We ran r2SCAN+rVV10 on δ3-molybdenum mononitride and found that its cohesive energy is 5.99 eV per atom.
When rhombohedral SbI3 (R-3) is calculated with r2SCAN+D3, the volume is 41.7 Å³ per atom. When it is measured, the volume is 42.20 Å³/atom (diffraction).
We ran AM05 on TiRh3 (Pm-3m) and found that its longitudinal speed of sound is 6.47 km/s, its transverse speed of sound is 3.66 km/s and its Debye temperature is 502 K. As measured, TiRh3 (Pm-3m) has a Debye temperature of 526 K (calorimetric).
We ran r2SCAN0 on Ba3GeS5 (Pnma) (structure relaxed with r2SCAN+rVV10) and found that its calculated band gap is 4.12 eV. In experiments on Ba3GeS5 (Pnma), the band gap is 3.0 eV (orthorhombic, single crystal).
We ran PBE on half-Heusler HfPdSn and found that its volume is 21.4 Å³ per atom. In the lab, HfPdSn (F-43m) shows a volume of 20.83 Å³/atom (diffraction).
We ran r2SCAN+D3 on gadolinium manganite (GdMnO3) (Pnma) and found that its energy of formation is -3.02 eV per atom.
When barium silver tin sulfide (BaAg2SnS4) (I222) is calculated with PBE, the lattice constant a is 6.856 Å, the lattice constant b is 7.348 Å and the lattice constant c is 8.297 Å. As measured, it has a = 6.885, b = 7.122, c = 8.136 Å (single crystal, single-crystal X-ray diffraction, on the paper's own axes).
When zinc telluride (ZnTe) (structure relaxed with r2SCAN+rVV10) is calculated with AFQMC (remark: in a supercell of 8 atoms, carried to the infinite crystal by the RPA), the volume is 28.5 Å³ per atom. When it is measured, the volume is 28.08 Å³/atom (diffraction).
When CsCuZrS3 (Cmcm) (on the r2SCAN structure) is calculated with HSE06 with spin-orbit coupling, the calculated band gap is 1.52 eV. Experimentally, it has a band gap of 1.42 eV (diffuse reflectance).
We ran HSE06 on Ba2CuTeO6 (C2/m) and found that its highest phonon at Γ with LO-TO splitting is 747 cm⁻¹.
We ran r2SCAN+U on galaxite (manganese(II) aluminate) and found that its bulk modulus is 199 GPa. Experiment gives it a bulk modulus of 200 GPa (single crystal, Brillouin scattering).
We ran PBE on gold (Au) and found that its isotropic shear modulus is 18.5 GPa, its isotropic Young's modulus is 53.2 GPa, its isotropic Poisson's ratio is 0.437, its elastic constant C11 is 155 GPa, its elastic constant C12 is 133 GPa and its elastic constant C13 is 133 GPa. Experiment gives it a shear modulus of 27 GPa (fcc), a Young's modulus of 79 GPa (fcc, 293 K, annealed), a Poisson's ratio of 0.42 (fcc), a C11 of 186 GPa (fcc) and a C12 of 157 GPa (fcc, single crystal, 298 K).